Calculated properties

## Zn$_4$Mg$_3$S$_5$Se$_2$ (R3m), shear strain of +1.2% between the [0001] and [11-20] directions
HSE06 results
calculated smallest direct gap: 2.950 eV
energy relative to the unstrained cell: 0.194 meV/atom
shear stress: 0.235 GPa

## Ag2InGaSe4 (I-42m)
LDA results
formation energy: -0.4 eV/atom

## W (Pm-3n), +0.75% biaxial strain in the (001) plane
PBEsol results
remark: without LO-TO splitting
highest zone-center phonon frequency: 253 cm-1

## GaBrI$_2$ (Cm)
HSE06+D3 results
calculated band gap: 2.7 eV

## KIBr$_2$ (R-3m)
PBEsol+D4 results
mean electron effective mass: 0.69 m_e

## TiHfC$_2$ (Pmmn)
r²SCAN results
density: 9.150 g/cm³
mean distance to the nearest neighbour: 2.212 Å
lattice constant a: 3.176 Å
lattice constant b: 4.511 Å
lattice constant c: 6.342 Å
mean distance from the Hf site to its 6 nearest neighbours: 2.276 Å

## InNbTa$_2$ (P4/mmm), lattice parameters set to Zr$_2$NbIn values
PBEsol results
phonon-limited resistivity at 300 K: 44 μΩ cm

## La$_3$Se$_2$SF$_3$ (R32), lattice parameters set to Y$_3$Se$_2$SF$_3$ values
DSH+SOC results
calculated band gap: 2.2 eV

## CdInScSe$_3$ (Cmcm)
r2SCAN0 results
remark: doubtful: this method may have relaxed the cell to another structure than the given one
volume: 27 Å³/atom

## MoNb$_7$Ta$_4$ (I4/mmm)
PBEsol results
density of states within about 0.4 eV of the Fermi level: 1.254 states/eV per atom

## AlAgS$_2$ (Pna2$_1$)
HSE06 results
volume: 21 Å³/atom
lab value: AlAgS2 (P3m1): volume 18.14 Å³/atom (diffraction)

## Ga$_2$MoTi$_3$ (P4/mmm)
PET-MAD-S 1.6 (machine-learned potential) results
elastic constant C44: 44.32 GPa
Poisson's ratio (Hill average): 0.361
longitudinal speed of sound in a polycrystal: 5.065 km/s
transverse speed of sound in a polycrystal: 2.361 km/s
elastic Debye temperature: 315.6 K

## AlZr$_4$Sc (Cmmm)
PBEsol results
density: 5.720 g/cm³
mean distance to the nearest neighbour: 3.059 Å
lattice constant a: 4.346 Å
lattice constant b: 13.55 Å
lattice constant c: 4.307 Å
mean distance from the Al site to its 12 nearest neighbours: 3.090 Å

## HfPbO$_3$ (R3m), under an applied pressure of 15 GPa
SCAN results
calculated band gap: 3.2 eV
lab value: HfPbO3 (perovskite, Pbam) at ambient pressure: band gap 3.4 eV (optical measurement)

## NbInF$_6$ (Fm-3m)
HSE06 results
formation energy: -3.0 eV/atom

## HfTa2 (P-62m)
GAM results
formation energy: 0.3 eV/atom